Simulation summary

formula; symmetry; case; theory; V/N [Å³ per atom]; measured
In5Ta5O4CN2F20; P4/nmm; -; DFT-HSE06; 20.8; -
Na5Ca2SF2; P-3m1; -; DFT-r2SCAN; 27.6; -
TlO; R-3m; -; DFT-r2SCAN; 16.6; -
Tl3Rh; P42/mnm; -; DFT-r2SCAN; 24.6; -
PbBi2S4; R-3m; -; DFT-r2SCAN; 27.1; PbBi2S4 (Pnma): volume = 25.19 Å³/atom (diffraction)
ordered BaLaGa4.5Al1.5ThN9; P1; -; DFT-PBEsol; 13.8; -
LiRu7Rh4; P-6m2; no spin; DFT-r2SCAN; 13.6; -
ZnBi5PbLi5Cl24; I-4; -; r²SCAN+rVV10; 23.7; -
GaHf2C; P63/mmc; -; DFT-r2SCAN; 16.2; -
Eu2BN2Br; R-3m; -; DFT-r2SCAN; 20.7; -
Zn10Si9As4P12Te4; I-4; -; r²SCANh; 21.0; -
MgSe; Cmcm; -; r²SCAN+rVV10; 22.1; -
PrNbO4; C2/c; -; DFT-HSE06; 13.6; -
Mg4YKSe6; P-3m1; -; DFT-r2SCAN; 27.3; -
BaGe2Sb2; P42mc; -; DFT-r2SCAN; 31.7; -
A15 Mo3Si; Pm-3n; -; DFT-r2SCAN; 14.6; volume = 14.58 Å³/atom (diffraction)
TcMoZr2; Fm-3m; -; DFT-PBEsol; 17.5; -
BaHgS2; C2/m; -; DFT-PBEsol; 30.0; BaHgS2 (Pmc21): volume = 27.86 Å³/atom (296 K, diffraction)
Ir4WTi3; I4/mmm; -; DFT-r2SCAN; 14.9; -
Ag6GeO4(SO4); I41/amd; -; DFT-r2SCAN; 13.9; volume = 14.42 Å³/atom (diffraction)
CuCs2P; Cmcm; -; DFT-r2SCAN; 33.0; -
Pt4TeSe4; P-3m1; -; vdW-DF3-opt2; 20.2; -
cubic MgO2; -; -; DFT-HSE06; 9.4; -
Sn2Bi2Te2S3; P-3m1; -; HSE06+D3; 26.9; -